Simulation summary

DFT-LDA gives fcc nickel a second-order elastic constant C<sub>12</sub> of 209.9 GPa, a second-order elastic constant C<sub>44</sub> of 155.2 GPa and a highest spin moment of any atom of 0.623 μ_B. Measurements on it find a C12 of 153 GPa (fcc), a C44 of 118 GPa (fcc, single crystal) and an ordered moment of 0.6 μB (for Ni, reduced to saturation at 0 K).
optB88-vdW gives cobalt metal [Fm-3m, cubic] a second-order elastic constant C<sub>12</sub> of 178.2 GPa, a second-order elastic constant C<sub>44</sub> of 142.2 GPa and a highest spin moment of any atom of 1.633 μ_B. As measured, it has a C12 of 160 GPa (298 K) and a C44 of 92 GPa (298 K). As measured, Co (cubic close-packed (fcc), nanocrystalline, Fm-3m) has an ordered moment of 1.8 μB (film, 21.6 nm, for Co, 300 K, SQUID magnetometry).
DFT-LDA predicts that bcc elemental iron has a second-order elastic constant C<sub>12</sub> of 187.6 GPa, a second-order elastic constant C<sub>44</sub> of 147.2 GPa and a highest spin moment of any atom of 2.057 μ_B. Experiment gives it a C12 of 146 GPa (single crystal, derived from measured Young's and shear moduli), a C44 of 116.5 GPa (single crystal, 298 K, adiabatic) and an ordered moment of 2.2 μB (bcc, for Fe, 0 K, neutron diffraction).